Simulation summary

MgCaSrSe₃ [C2/c] by AM05 -> energy of formation -1.7 eV per atom
SrMgF4 [I41/a] by HSE06 (remark: without LO-TO splitting) -> top optical phonon 518 cm⁻¹
K4Cu4Se3S [Imm2] by PBEsol -> volume 23 Å³ per atom
A-type La₂O₃, -1.5% uniaxial strain parallel to [11̄00] by r2SCAN0 -> volume 16 Å³ per atom [experimental value: unstrained La2O3 (Ia-3): volume = 18.62 Å³/atom (diffraction)]
In₂Au₂Co [P3m1] by PBEsol (remark: without LO-TO splitting) -> top optical phonon 195 cm⁻¹
Mg2CdHgSe4 [I-4] by PBEsol+D3 -> energy of formation -0.8 eV per atom
AlNaH₄ [Cmcm] by r2SCAN+D3(BJ) -> energy of formation -0.2 eV per atom [experimental value: AlNaH4 (I41/a): formation enthalpy = -115.5 kJ/mol (298 K)]
GaNb₅ [P2/m], +1.5% uniaxial strain parallel to [100] by HISS -> calculated band gap 0.0 eV